Calculated properties

Pb2GeSe3 (No. 164) (P-3m1 ordered phase, 17% dissimilar pairs) was studied in MS2 (remark: doubtful: it includes the strain energy of another functional's geometry), where its heat of formation equals -0.38 eV/atom. Within MACE-MPA-0 (machine-learned potential), WTiO4 (No. 12) ((001)-plane biaxial strain: -0.5%) is found to have an energy relative to the unstrained structure of 0.538 meV atom⁻¹ and a mean biaxial stress (tension positive) of -1.316 GPa. Measurements on NiFe (P4/mmm) find a volume of 11.49 Å³/atom (diffraction). Within DFT-PBEsol, NiFe (No. 166) is found to have an average volume per atom of 10.8 Å3/atom. InAlAsSb (No. 160) was studied in DFT-r2SCAN (remark: doubtful: it includes the strain energy of another functional's geometry), where its heat of formation equals -0.29 eV/atom. SnC (No. 156) was studied in rVV10, where its electronic DOS in a window of about ±0.2 eV centered on the Fermi energy equals 0.235 states/eV per atom. CsLi3S2 (No. 164) ((0001) biaxial strain, ε∥ = +2%, ε⊥ = 0) was studied in DFT-PBE, where its directional harmonic mean hole mass ⟨1/mh*⟩⁻¹ equals 3.043 m_0. Ga2AlNAs2 (No. 6) was studied in DFT-r2SCAN, where its crystallographic density Dx equals 5.026 g/cm^3, its mean nearest-neighbor separation equals 2.161 Å, its lattice constant a equals 6.471 Å, its cell parameter along the b axis equals 3.712 Å, its unit-cell parameter c equals 9.086 Å and its β (conventional cell) equals 90.80 deg. Experiment gives BaRh2 (Fd-3m) a band gap of 0 eV (C15, a metal, no gap). BaRh2 (No. 227) was studied in DFT-PBEsol, where its calculated VBM–CBM gap equals 0.00 eV. When ZrGa3 (I4/mmm) is measured, the volume is 17.21 Å³/atom (diffraction). ZrGa3 (No. 139) was studied in PET-MAD-S 1.6 (machine-learned potential), where its average volume per atom equals 17.2 Å3/atom. Ga3Al3Sb3Bi2As (No. 8) (at 3 gigapascals) was studied in DFT-PBE, where its longest Al bond length in the first coordination shell equals 2.720 Å and its dilatation ΔV/V equals -5.752 %. Mn2BiCl (P3m1) (at 6 GPa) was studied in PBEsol+U, where its maximum atom-resolved spin moment equals 4.008 μ_B. Measurements on LiNbO3 (R-3) find a volume of 11.26 Å³/atom (diffraction). ilmenite-type LiNbO3 was studied in DFT-PBEsol, where its average volume per atom equals 11.0 Å3/atom. Within DFT (LDA), In2NP (No. 187) is found to have a calculated VBM–CBM gap of 0.00 eV. MnFePdNi9 (No. 38) was studied in PET-OMat-S (machine-learned potential), where its heat of formation equals -0.06 eV/atom. Within PBE+D3(BJ), HfPtS2Se2 (No. 10) is found to have a heat of formation of -0.89 eV/atom. Hf4In2BO (P-3m1) was studied in PET-OMat-S (machine-learned potential), where its elastic tensor component C44 equals 60.04 GPa.